DFT results

At the r²SCAN level, ordered In0.25Al0.75As [I-42m] (in the unit cell of InAl3P4) shows a calculated direct band gap of 1.767 eV. According to DFT-LDA, Ca5MgSSe5 [Cm] (remark: doubtful) has a me* of 0.36 m_0. According to HSE12, Mg3N2 (trimagnesium dinitride) [P6_3/mmc] (-1.5% (0001) biaxial strain) (remark: without LO-TO splitting) has a highest-frequency Γ mode without LO–TO splitting of 691 1/cm. At the PBEsol+SOC level, CuPt-ordered Ga2AsSb [R3m] shows a calculated bandgap energy of 0.00 eV. Measurements on GaAs0.5Sb0.5 (alloy, F-43m) find a band gap of 0.81 eV. According to DFT-LDA, NbNi [P4/mmm] (in the unit cell of VNi) has a softest optical mode frequency at q = 0 (negative if unstable) of 244.7 1/cm. According to r²SCAN, Hf2ZrC2N [I4mm] has a cell volume per atom of 12.4 Å3/atom. At the HSE level, CuIn2AsSe2 [I-4m2] (+1.5% (001) biaxial strain) shows a calculated bandgap energy of 0.39 eV. According to SG4, ordered ZrAgGa0.5Al0.5 [P-6m2] has an enthalpy of formation of -0.34 eV per atom. According to HSE, ReAlSn [P4/nmm] has a calculated direct band gap of 1.262 eV. According to DFT-LDA, ordered In0.5Ga0.5P [P3m1] (-1.5% strain applied along the [1-100] axis) has a cell volume per atom of 22.0 Å3/atom. At the PET-OMAD-S (machine-learned potential) level, YAgAu2 [P4/mmm] shows an elastic constant C44 of 30.41 GPa, a νH of 0.398, a polycrystalline longitudinal sound velocity of 3.207 km/s, a transverse acoustic velocity vT in polycrystalline form of 1.318 km/s and an elastic-constant Debye temperature TD of 164.7 K. At the GGA-PBEsol level, BaGeF6 (barium fluorogermanate) [R-3m] shows a cell volume per atom of 13.7 Å3/atom. As measured, it has a volume of 13.63 Å³/atom (diffraction). At the r²SCAN level, Ga2ZnGeN4 [I-4] shows a cell volume per atom of 11.3 Å3/atom. At the r²SCAN level, TaVGe [I4/mmm] shows a density of electronic states g(E) within roughly 0.2 eV on either side of the Fermi level of 0.561 states/eV per atom, a ħω_p (directional average) of 3.956 eV, a basal-plane Drude plasma energy ħω_p of 3.962 eV, an intraband plasma energy for polarisation parallel to the c axis of 3.943 eV, a (ρλ)_avg over directions of 13.59 10⁻¹⁶ Ω m² and a basal-plane ρλ of 13.63 10⁻¹⁶ Ω m². At the r²SCAN level, Ag2AuTeSe3Br [Cm] shows a calculated density of 6.323 g/cc, an average nearest-neighbor distance of 2.582 angstrom, a cell parameter a of 9.486 angstrom, a b of 8.113 angstrom, a c-axis length of 5.884 angstrom and a conventional unit cell angle β of 96.20 °. According to r²SCAN, Ga4AlBN6 [R3] (-1% strain applied along the [0001] axis) has a calculated bandgap energy of 3.30 eV.